First-principles data

Formula & Space group & System & measured & Method & Remark & Result \\
\hline
rock-salt erbium monosulfide & - & - & bulk modulus = 101.5 GPa (isothermal, static compression) & PBE & not the ground state & bulk modulus K 68 GPa \\
fluorite-type silicon(IV) oxide & Fm$\bar{3}$m & - & SiO2 (P42/mnm): optical gap = 8.75 eV (single crystal, 290 K, optical absorption threshold) & rSCAN & - & calculated minimum direct band gap 2.571 eV \\
AgNiAl2 & Pmm2 & at 16 GPa & - & r2SCAN & - & calculated bandgap energy 0.00 eV \\
GST-124 (GeSb$_2$Te$_4$) & - & 2D form, at the lattice parameters of SnSb$_2$Te$_4$ & - & RPBE & - & electron affinity χ 4.12 eV \\
Cd$_5$Se$_3$Te$_2$ & Imm2 & under +3.38% shear between [100] and [001] & - & bond-order (force field) & - & strain-induced change in total energy 2.528 meV/atom; τ 0.818 GPa \\
ScSb$_3$Se$_4$Te$_2$ & - & 2D form & - & PBEsol & - & average nearest-neighbor distance 2.779 angstrom; vertical distance between the top and bottom atoms 6.956 angstrom; unit-cell parameter a 4.035 angstrom; b 7.068 angstrom; average Sc-site bond length (6 nearest neighbors) 2.829 angstrom \\
NbP & I41md & -1% biaxial strain in the (001) plane & - & MACE-MPA-0 (machine-learned potential) & - & average volume per atom 15.4 A^3/atom \\
Al$_4$B$_4$Sb$_5$As$_3$ & P3m1 & - & - & MACE-MPA-0 (machine-learned potential) & without LO-TO splitting & highest Γ-point phonon frequency 500 cm⁻¹ \\
V$_3$SrO$_8$ & P2$_1$/m & - & - & PBE+U & - & total magnetic moment per atom 0.08 μB per atom \\
delafossite copper aluminum dioxide & R$\bar{3}$m & - & - & PBEsol & - & enthalpy of formation -2.11 eV per atom \\
ScSbSeTe$_2$ & - & 2D form & - & revPBE & doubtful & VBM depth below vacuum 4.31 eV \\
Al$_2$CuPt & P4mm & - & - & LDA & - & DOS near E$_F$ (about ±0.2 eV) 0.330 states/eV per atom; average electron speed at the Fermi level 8.046 10⁵ m/s \\
Ca$_3$SeTe$_2$ & P$\bar{6}$m2 & - & - & PBEsol & - & lowest zone-centre optic mode frequency (negative when imaginary) 59.79 cm⁻¹ \\
HgNiO$_4$ & Amm2 & - & - & LDA & - & average volume per atom 10.4 A^3/atom \\
MnCr$_2$Sb$_3$ & P$\bar{3}$m1 & - & - & PBEsol & - & total magnetic moment per atom 1.33 μB per atom \\
Nb$_3$Ru$_2$N$_5$ & R$\bar{3}$m & - & - & PBE & - & DOS near E$_F$ (about ±0.2 eV) 0.338 states/eV per atom \\